First-principles data

## BaIn2Te2Se2 (Cccm)
r2SCAN meta-GGA results
calculated bandgap: 1.8 eV

## Os2CaP2 (I4/mmm)
HSE06 hybrid DFT results
calculated bandgap: 0.0 eV

## VZn7Hg8O16 (C2/m)
r2SCANh results
calculated bandgap: 1.1 eV

## AsTe (P-3m1)
r2SCAN+D4 results
calculated bandgap: 0.0 eV

## WPr7Cs24O24 (Cm)
r2SCAN0 results
remark: 4f levels left out
calculated bandgap: 1.4 eV

## Li12Na3CsGe4O16 (I4/m)
DD-r2SCANH with spin-orbit coupling results
calculated bandgap: 7.9 eV

## LiNbO3-type TiMgO3 (R3c)
DD-RSH-CAM results
calculated bandgap: 6.5 eV
experimental value: TiMgO3 (R-3): band gap 3.7 eV (298 K)

## SiSe (Cmc21)
DD-r2SCANH with spin-orbit coupling results
calculated bandgap: 1.2 eV

## stannite-type SnMgCu2Se4
r2SCAN+rVV10 results
calculated bandgap: 0.2 eV

## NbRbO3 (P-1)
HSE06 hybrid DFT results
calculated bandgap: 5.1 eV

## Bi2Sr3BaO (I4mm)
QSGW results
calculated bandgap: 2.0 eV

## Be8Cd7PbO16 (I-4)
r2SCANh results
calculated bandgap: 1.7 eV

## VSi15C8N32 (P1)
r2SCAN meta-GGA results
calculated bandgap: 0.9 eV

## rock-salt SrO (Fm-3m)
r2SCAN+rVV10 results
calculated bandgap: 3.8 eV
experimental value: band gap 6.1 eV (rocksalt, powder, O K-edge XES and XAS)

## GdClF2 (Cmcm)
HSE06 hybrid DFT results
calculated bandgap: 6.4 eV

## CuMg7Sc16O32 (P-43m)
r2SCAN0 results
calculated bandgap: 4.7 eV

## Ru4W11 (P42/mnm)
r2SCAN meta-GGA results
calculated bandgap: 0.0 eV

## Pt3Pd2Nd (P6/mmm)
r2SCAN meta-GGA results
remark: 4f levels left out
calculated bandgap: 0.0 eV

## Sn3Ca9O2 (P-3m1)
G0W0 with spin-orbit coupling results
calculated bandgap: 0.7 eV

## Al2SrO4 (P6322)
r2SCAN meta-GGA results
calculated bandgap: 4.1 eV
experimental value: Al2SrO4 (P21): band gap 6.5 eV

## CuZr3S (Cmcm)
HSE06 hybrid DFT results
calculated bandgap: 0.0 eV

## Ag2Hf(PO4)2 (P-3), no spin
r2SCANh results
calculated bandgap: 3.7 eV

## CdMg2Se3 (Cc)
HSE06 hybrid DFT results
calculated bandgap: 2.8 eV

## Zn2Ge3O8 (P4332)
evGW0 results
calculated bandgap: 5.6 eV